First-principles data

* calcium stannate (Pnma, no. 62): r²SCAN modulus of elasticity in shear 89 GPa, Young's modulus E 227 GPa [experimental value: shear modulus 89.3 GPa (powder, ultrasonic interferometry)]
* Cr3O5 (C2/c): r2SCAN+U modulus of elasticity in shear 115 GPa, Young's modulus E 293 GPa
* Ba8Mn3Os4WO24 (R-3m): r2SCAN+U modulus of elasticity in shear 57 GPa, Young's modulus E 148 GPa
* MgV2O4 (I41/a, no. 88): r2SCAN+U modulus of elasticity in shear 71 GPa, Young's modulus E 187 GPa
* Fe2P3O10Cl (C2, no. 5): r²SCAN modulus of elasticity in shear 22 GPa, Young's modulus E 48 GPa
* Cs8TeSe3 (I4/mmm, no. 139): r²SCAN modulus of elasticity in shear 5 GPa, Young's modulus E 13 GPa
* B1 scandium nitride: r²SCAN modulus of elasticity in shear 169 GPa, Young's modulus E 401 GPa
* CaSn3 (Pm-3m, no. 221): r²SCAN modulus of elasticity in shear 27 GPa, Young's modulus E 69 GPa
* MoTcP2 (P-6m2, no. 187): r²SCAN modulus of elasticity in shear 115 GPa, Young's modulus E 296 GPa
* FeB3 (P-6m2, no. 187): r²SCAN modulus of elasticity in shear 192 GPa, Young's modulus E 453 GPa
* Er2FeNiC2 (P42/mmc, no. 131): r²SCAN modulus of elasticity in shear 69 GPa, Young's modulus E 178 GPa
* Mg2Cd5FeSn4O16 (P2, no. 3): r2SCAN+U modulus of elasticity in shear 47 GPa, Young's modulus E 128 GPa
* Be7SiB2C2 (Fd-3m, no. 227): r²SCAN modulus of elasticity in shear 217 GPa, Young's modulus E 470 GPa
* monoclinic double perovskite Lu2NiMnO6: r2SCAN+U modulus of elasticity in shear 96 GPa, Young's modulus E 248 GPa
* Sn2V3S6 (R-3, no. 148): r²SCAN modulus of elasticity in shear 34 GPa, Young's modulus E 85 GPa
* needle-like strontium hafnium selenide (Pnma, no. 62): r2SCAN+rVV10 modulus of elasticity in shear 37 GPa, Young's modulus E 93 GPa
* zirconia (I4/mmm, no. 139): r²SCAN modulus of elasticity in shear 44 GPa, Young's modulus E 122 GPa [experimental value: ZrO2 (monoclinic, P21/c): shear modulus 96.5 GPa; ZrO2 (phase not stated): Young's modulus 190 GPa (298 K)]
* Sn4SeS3 (R3, no. 146): r2SCAN+rVV10 modulus of elasticity in shear 10 GPa, Young's modulus E 26 GPa
* Mg12Co3Ru5 (R3, no. 146): r²SCAN modulus of elasticity in shear 46 GPa, Young's modulus E 118 GPa
* Co7PtB (F-43m): r²SCAN modulus of elasticity in shear 89 GPa, Young's modulus E 235 GPa
* HBO2 (Pca21): r2SCAN+rVV10 modulus of elasticity in shear 99 GPa, Young's modulus E 217 GPa
* TlNi2Te2 (I4/mmm, no. 139): r²SCAN modulus of elasticity in shear 19 GPa, Young's modulus E 49 GPa
* Ba2CuSbO6 (Fm-3m): r2SCAN+U modulus of elasticity in shear 78 GPa, Young's modulus E 196 GPa
* SbAsS3 (P21/c, no. 14): r²SCAN modulus of elasticity in shear 9 GPa, Young's modulus E 21 GPa
* Cs3RbPb2Sn2 (P23, no. 195): r2SCAN+rVV10 modulus of elasticity in shear 4 GPa, Young's modulus E 12 GPa
* Mg4Co8Si16O39(CN)F9 (P1, no. 1): r2SCAN+U+rVV10 modulus of elasticity in shear 21 GPa, Young's modulus E 53 GPa
* orthorhombic yttrium orthoferrite (Pnma, no. 62): r²SCAN modulus of elasticity in shear 88 GPa, Young's modulus E 229 GPa
* Al4SbAs3 (P-43m, no. 215): r2SCAN+rVV10 modulus of elasticity in shear 41 GPa, Young's modulus E 102 GPa
* YNi2 (P63/mmc, no. 194): r²SCAN modulus of elasticity in shear 45 GPa, Young's modulus E 121 GPa
* SrOs2O6 (R32): r²SCAN modulus of elasticity in shear 85 GPa, Young's modulus E 221 GPa
* Ga2SbP (I-42d): r²SCAN modulus of elasticity in shear 45 GPa, Young's modulus E 110 GPa
* V2SiO4 (Imma, no. 74): r2SCAN+U modulus of elasticity in shear 94 GPa, Young's modulus E 242 GPa